{"formula": "rock-salt ZrN", "sg": "Fm-3m", "case": "(001) surface, 6.9 Å film", "xc": "DFT-PBEsol", "work function φ [eV]": 2.42, "expt.": "ZrN (Fm-3m): work function 3.9 eV"}
{"formula": "FeCl2", "sg": "R-3m", "case": "sheet, 1 layer", "xc": "DFT-PBE", "work function φ [eV]": 5.11}
{"formula": "IrPdSi2", "sg": "Pmn21, orthorhombic", "case": "(010) slab, thickness t = 10.8 Å", "xc": "r²SCAN+rVV10", "work function φ [eV]": 5.05}
{"formula": "TaN (tantalum(III) nitride)", "sg": "P-6m2, hexagonal", "case": "(11-20) slab, thickness t = 4.4 Å", "xc": "DFT-PBE", "work function φ [eV]": 4.16, "expt.": "TaN (phase not stated): work function 4.3 eV (film, approximate, gate metal)"}
{"formula": "Nb2CS2", "case": "atomically thin sheet", "xc": "vdW-DF-cx", "work function φ [eV]": 5.58}
{"formula": "PdAuAl4", "sg": "R-3m", "case": "(11-20) surface, 6.4 Å film", "xc": "DFT (LDA)", "work function φ [eV]": 4.73}
{"formula": "HfSn3S4Se2Te2", "case": "sheet", "xc": "HSE03", "remark": "doubtful: this k-mesh is coarse for a metal", "work function φ [eV]": 5.04}
{"formula": "rock-salt scandium monoantimonide", "case": "(001) slab, thickness t = 14.7 Å", "xc": "DFT-PBE", "work function φ [eV]": 4.32}
{"formula": "HfNiSi4", "sg": "R-3m", "case": "(11-20) surface, 3.7 Å film", "xc": "DFT-PBEsol", "work function φ [eV]": 4.34}
{"formula": "TiFeSb", "case": "slab cut parallel to the (110) plane, around 8 angstroms thick, outermost titanium swapped out for zinc", "xc": "DFT-PBEsol", "work function φ [eV]": 4.25}
{"formula": "MoTiC2", "sg": "P-6m2", "case": "(11-20) surface, 7.1 Å film", "xc": "DFT-r2SCAN", "work function φ [eV]": 3.94}
{"formula": "Rb2PdTe2", "sg": "Immm", "case": "(100) surface, 6.0 Å film", "xc": "DFT (LDA)", "work function φ [eV]": 3.29}
{"formula": "Pt2Cu3", "sg": "R-3m, rhombohedral", "case": "(10-11) slab, thickness t = 9.2 Å", "xc": "DFT-PBE", "work function φ [eV]": 4.92}
{"formula": "MnP-type tungsten monophosphide", "sg": "Pnma, orthorhombic", "case": "(100) slab, thickness t = 8.5 Å", "xc": "DFT-PBEsol", "work function φ [eV]": 5.00}
{"formula": "W (wolfram)", "case": "slab cut parallel to the (111) plane, approximately 7 Å thick", "xc": "r²SCAN+rVV10", "work function φ [eV]": 4.41}
{"formula": "BaSi (barium monosilicide)", "case": "slab cut parallel to the (001) plane, approximately 10 Å thick", "xc": "DFT-PBEsol", "work function φ [eV]": 2.56}
{"formula": "PdNiGeSi", "sg": "Pmn21, orthorhombic", "case": "(010) slab, thickness t = 10.9 Å", "xc": "DFT-PBE", "work function φ [eV]": 4.56}
{"formula": "MoReSe4", "sg": "Cm, monoclinic", "case": "atomically thin sheet, 3L", "xc": "DFT-r2SCAN", "work function φ [eV]": 4.36}
{"formula": "ThCu2Ge2", "sg": "I4/mmm", "case": "(100) surface, 6.2 Å film", "xc": "DFT-PBEsol", "work function φ [eV]": 4.26}
{"formula": "TiRuGe", "sg": "P4/nmm, tetragonal", "case": "(001) slab, thickness t = 18.2 Å", "xc": "revPBE", "work function φ [eV]": 3.44}
{"formula": "AuSn4", "case": "(001) film, about 10 Å thick, with In for the outermost Sn", "xc": "DFT-r2SCAN", "work function φ [eV]": 3.94}
{"formula": "WAs2 (tungsten diarsenide)", "sg": "C2/m, monoclinic", "case": "(100) slab, thickness t = 16.0 Å", "xc": "DFT-r2SCAN", "work function φ [eV]": 4.73}
{"formula": "TaS2 (tantalum disulphide)", "sg": "R-3m, rhombohedral", "case": "atomically thin sheet, 2L", "xc": "rev-vdW-DF2", "work function φ [eV]": 5.19, "expt.": "TaS2 (P63/mmc): work function 5.6 eV"}
{"formula": "TiWO4", "sg": "P-421m, tetragonal", "case": "(100) slab, thickness t = 9.6 Å", "xc": "DFT (LDA)", "work function φ [eV]": 5.22}
{"formula": "TaTiC2", "sg": "P4/mmm, tetragonal", "case": "(110) slab, thickness t = 10.9 Å", "xc": "DFT-PBEsol", "work function φ [eV]": 3.77}
{"formula": "TiS2 (titanium disulphide)", "sg": "P-3m1, trigonal", "case": "atomically thin sheet, 3L", "xc": "PBE+D3(BJ)", "work function φ [eV]": 5.82}
{"formula": "NiFe", "sg": "R-3m", "case": "(11-20) surface, 6.3 Å film", "xc": "DFT-PBE", "work function φ [eV]": 4.23}
{"formula": "PdNi5Al6", "sg": "C2/m", "case": "(001) surface, 18.4 Å film", "xc": "DFT (LDA)", "work function φ [eV]": 4.92}
{"formula": "TiVO4", "sg": "Cmmm, orthorhombic", "case": "(100) slab, thickness t = 6.4 Å", "xc": "DFT-PBEsol", "work function φ [eV]": 5.51}
{"formula": "B20 MnSi", "sg": "P213", "case": "(001) surface, 4.5 Å film", "xc": "DFT-PBEsol", "work function φ [eV]": 4.48}
{"formula": "rock-salt indium mononitride", "sg": "Fm-3m, cubic", "case": "(001) slab, thickness t = 9.4 Å", "xc": "DFT-PBE", "work function φ [eV]": 4.28}
{"formula": "NbVN2", "sg": "P-6m2, hexagonal", "case": "(11-20) slab, thickness t = 8.6 Å", "xc": "PW91", "work function φ [eV]": 4.08}